DFT results

Formula  Functional  Atomic volume [Å3/atom]  measured
C15b AuBe5  r2SCAN meta-GGA  10  volume 9.44 Å³/atom (diffraction)